Computed values

PBEsol predicts that CdZn3O4 (space group P-4m2) (+1% uniaxial strain along [001], other dimensions held) (remark: without LO-TO splitting) has a highest optical phonon frequency at Γ of 517 cm⁻¹.
PBEsol predicts that ScGeIO6 (space group P312) (on the lattice of ScPbIO6) (remark: without LO-TO splitting) has a highest optical phonon frequency at Γ of 614 cm⁻¹.
LDA gives N (nitrogen) (space group P63/mmc) (uniaxial [11-20] strain of +3%) (remark: without LO-TO splitting) a highest optical phonon frequency at Γ of 2289 cm⁻¹. Experiment gives unstrained N2 (Pa-3) a highest zone-centre phonon of 2328 cm⁻¹ (Raman).
SevenNet-0 (machine-learned potential) gives BeZn3O4 (beryllium zinc oxide) (space group I-42m) (at 7.5 gigapascals) (remark: without LO-TO splitting) a highest optical phonon frequency at Γ of 695 cm⁻¹.
r2SCAN predicts that In4N2PAs (space group Pm) (shear strain of +4.5% between the [010] and [001] directions) (remark: without LO-TO splitting) has a highest optical phonon frequency at Γ of 500 cm⁻¹.
r2SCAN gives ordered Mg0.5Cd0.5GeP2 (space group I-4) (remark: without LO-TO splitting) a highest optical phonon frequency at Γ of 385 cm⁻¹.
PBEsol gives low-cristobalite aluminium phosphate (remark: without LO-TO splitting) a highest optical phonon frequency at Γ of 1205 cm⁻¹.
PBEsol+D3(BJ) predicts that BaBi2O6 (space group P-31m) (remark: without LO-TO splitting) has a highest optical phonon frequency at Γ of 544 cm⁻¹.
PET-OMat-S (machine-learned potential) predicts that intermetallic Ti2InZn (space group P4/mmm) (remark: without LO-TO splitting) has a highest optical phonon frequency at Γ of 233 cm⁻¹.
PET-OMat-S+D3(BJ) (machine-learned potential) gives ScBi3S3Te3 (space group Pm) (remark: without LO-TO splitting) a highest optical phonon frequency at Γ of 265 cm⁻¹.
rVV10 gives Mo3SnS6Te2 (space group P3m1) (remark: without LO-TO splitting) a highest optical phonon frequency at Γ of 401 cm⁻¹.
PBEsol gives CuAl3As2Te2 (space group P-4m2) (on the lattice of CuGa3As2Te2) (remark: without LO-TO splitting) a highest optical phonon frequency at Γ of 370 cm⁻¹.
PET-OMAD-S (machine-learned potential) gives GaO (gallium monoxide) (space group Imm2) (remark: without LO-TO splitting) a highest optical phonon frequency at Γ of 606 cm⁻¹.
PBEsol gives Cs3ClI2 (space group P-3m1) (remark: without LO-TO splitting) a highest optical phonon frequency at Γ of 110 cm⁻¹.
PET-OMat-S (machine-learned potential) predicts that intermetallic Mo3RhPt2 (space group P4/mmm) (remark: without LO-TO splitting) has a highest optical phonon frequency at Γ of 224 cm⁻¹.
PET-MAD-S 1.6 (machine-learned potential) predicts that intermetallic PdZn (space group C2/m) (remark: without LO-TO splitting) has a highest optical phonon frequency at Γ of 222 cm⁻¹.
r2SCAN gives Ga2Al2AsSb3 (space group P3m1) (-1% biaxial strain in the (11-20) plane) (remark: without LO-TO splitting) a highest optical phonon frequency at Γ of 341 cm⁻¹.
PBEsol predicts that ordered Ba0.5Sr0.5Au2AgZn2 (space group C2/m) (at 3 gigapascals) (remark: without LO-TO splitting) has a highest optical phonon frequency at Γ of 194 cm⁻¹.
GFN1-xTB (tight binding) predicts that intermetallic TaPt8 (space group I4/mmm) (remark: without LO-TO splitting) has a highest optical phonon frequency at Γ of 155 cm⁻¹.
r2SCAN predicts that intermetallic Hf5Ag (space group P4/mmm) (remark: without LO-TO splitting) has a highest optical phonon frequency at Γ of 144 cm⁻¹.
MACE-MPA-0 (machine-learned potential) predicts that NbZrGe2Sb2 (space group P4mm) (under biaxial strain of -2% in the (001) plane) (remark: without LO-TO splitting) has a highest optical phonon frequency at Γ of 247 cm⁻¹.
PBEsol gives scheelite-type calcium molybdate (space group I41/a) (under biaxial strain of +0.5% in the (110) plane) (remark: without LO-TO splitting) a highest optical phonon frequency at Γ of 878 cm⁻¹. As measured, unstrained CaMoO4 (scheelite, I41/a) has a highest zone-centre phonon of 880 cm⁻¹ (powder, Raman).
HSE06 gives InSi5 (indium silicide) (space group P4/mmm) (remark: without LO-TO splitting) a highest optical phonon frequency at Γ of 368 cm⁻¹.
MACE-MPA-0 (machine-learned potential) gives ordered CdS0.6Se0.2Te0.2 (space group R3m) (remark: without LO-TO splitting) a highest optical phonon frequency at Γ of 264 cm⁻¹.